* rhombohedral MnMg$_{4}$O$_{5}$ in #166, double counting: following, kelvin: 600: PBEsol+DMFT at 600 K, paramagnetic PM-phase electronic gap within DMFT 4.9 eV, largest long-lived local moment along one axis in paramagnetic DMFT 4.8 Bohr magnetons, highest DMFT-calculated instantaneous local moment along the quantization axis 4.86 Bohr magnetons
* AuScF6 in Cmcm: r²SCAN+rVV10 heat of formation -2.67 eV/atom
* Se6Br3Cl in P1, gap: HSE06, wavelength: 589, thickness: 500: r²SCAN+D4 with independent particles and HSE06's gap, at long wavelengths long-wavelength refractive index (IPA) 2.95, IPA birefringence Δn(0) in the static limit 0.563
* triclinic ThMn$_{7}$O$_{12}$ in #1: r²SCAN net magnetization 0.15 Bohr magnetons per atom
* orthorhombic CrSCl in #62: PBE heat of formation -0.88 eV/atom
* tetragonal GaCuCl$_{4}$ in #112: r²SCAN+rVV10 crystal density 3.23 g cm⁻³, energy above the lowest-energy combination of other phases -36 meV per atom, E$_{coh}$ per atom 3.22 eV/atom
* tetragonal PbPt$_{2}$Y$_{2}$ in #127: PBE crystal density 11.25 g cm⁻³, energy above the lowest-energy combination of other phases -27 meV per atom, E$_{coh}$ per atom 5.52 eV/atom, electronic density of states at the Fermi level N(E$_{F}$) 0.50 per eV per atom
* BaCdTl in Pnma: r²SCAN net magnetization 0.00 Bohr magnetons per atom
* tetragonal SnMn$_{2}$Li$_{3}$As in #99: HSE06 maximum on-site magnetic moment 4.31 Bohr magnetons, magnetisation μ$_{0M}$ 0.00 T
* hexagonal Rh$_{3}$ScSi$_{2}$ in #191: PBE calculated energy gap 0.00 eV
* tetragonal Gd$_{2}$O$_{2}$Te in #139: r²SCAN calculated direct gap E$_{g}$^dir 2.42 eV
* trigonal Gd$_{2}$NCl$_{2}$ in #164: r²SCAN+rVV10 crystal density 6.28 g cm⁻³, energy above the lowest-energy combination of other phases -10 meV per atom, E$_{coh}$ per atom 5.45 eV/atom, electronic density of states at the Fermi level N(E$_{F}$) 0.24 per eV per atom
* orthorhombic Cs$_{2}$Te in #62: r²SCAN+rVV10 bulk modulus 9 GPa
* triclinic AgNaP$_{2}$S$_{6}$ in #1: HSE06 net magnetization 0.00 Bohr magnetons per atom
* RbAgFeF6 in P4/nmm: r²SCAN+U net magnetization 0.00 Bohr magnetons per atom
* rhombohedral Pb$_{4}$Ba$_{3}$Te$_{5}$Se$_{2}$ in #160: r²SCAN+rVV10 heat of formation -1.24 eV/atom
* CsMn4P3 in P4/mmm: r²SCAN maximum on-site magnetic moment 3.77 Bohr magnetons, magnetisation μ$_{0M}$ 0.00 T, energy of the lowest non-ferromagnetic order relative to the ferromagnetic state -325 meV per magnetic atom
* rhombohedral Ge in #166: r²SCAN net magnetization 0.00 Bohr magnetons per atom
* tetragonal LiSi in #88: PBE net magnetization 0.00 Bohr magnetons per atom
* orthorhombic VCaNaO$_{4}$ in #63: r²SCAN+rVV10 crystal density 3.09 g cm⁻³, energy above the lowest-energy combination of other phases 10 meV per atom, E$_{coh}$ per atom 5.68 eV/atom
* monoclinic LiPO$_{3}$ in #15: G0W0 from r²SCAN calculated E$_{g}$,dir − E$_{g}$ (G0W0, no excitonic effects) 0.10 eV
* NaPtAs in P213: r²SCAN crystal density 7.25 g cm⁻³, E$_{coh}$ per atom 3.76 eV/atom, electronic density of states at the Fermi level N(E$_{F}$) 0.19 per eV per atom
* orthorhombic Cu$_{3}$RbO$_{4}$ in #65: r²SCAN+rVV10 cell volume per atom 15.6 Å3/atom
* KFeSe2 in C2/c: r²SCAN maximum on-site magnetic moment 3.33 Bohr magnetons, magnetisation μ$_{0M}$ 0.00 T, energy of the lowest non-ferromagnetic order relative to the ferromagnetic state -511 meV per magnetic atom; vs measured: ordered moment = 3 μB (powder, for Fe, neutron diffraction)